At the DFT (LDA) level, Al$_{2}$O$_{3}$ (aluminum oxide) (R3m) shows a volume of 9 Å³ per atom. In experiments on Al2O3 (R-3c), the volume is 8.47 Å³/atom (diffraction).
According to DFT-PBE, rock-salt NbC (Fm-3m) (remark: without LO-TO splitting) has a top optical phonon of 517 cm⁻¹. Experimentally, it has a zone-centre TO phonon of 17 THz (zone-centre optical mode, TO and LO not distinguished).
According to MACE-MPA-0 (machine-learned potential), HfNb$_{2}$TiO$_{8}$ (hafnium niobium titanium oxide) (Cmm2) (-1.5% uniaxial strain along [001]) has an energy relative to the unstrained cell of 1.748 meV/atom and a uniaxial stress, positive in tension of -3.064 GPa.
According to DFT-PBE, ScAlN2 (P3m1) (at 6 GPa) has a lattice constant a of 3.310 Å, a lattice constant c of 5.114 Å, a density of 3.420 g/cm³, a mean distance to the nearest neighbour of 1.932 Å, a shortest distance from N to its first shell of neighbours of 1.873 Å and a longest distance from N to its first shell of neighbours of 2.141 Å.
According to DFT-PBEsol, CoFeC$_{4}$ (cobalt iron carbide) (R$\bar{3}$m) has a volume of 8 Å³ per atom.
At the Stillinger-Weber (force field) level, HgZnS2 (Cm) (+1.6% biaxial strain in the (001) plane, other dimensions held) shows an energy relative to the unstrained cell of 5.776 meV/atom and a mean in-plane stress, positive in tension of 2.514 GPa.
According to DFT (LDA), Lu$_{3}$PbS$_{4}$ (lutetium lead sulfide) (Pm$\bar{3}$m) (remark: doubtful: it includes the strain energy of another functional's geometry) has an energy of formation of -1.5 eV per atom.
At the MACE-MPA-0 (machine-learned potential) level, HfNb$_{3}$O$_{8}$ (hafnium niobium oxide) (Immm) shows a shear modulus (Hill average) of 75.31 GPa and a Young's modulus (Hill average) of 203.2 GPa.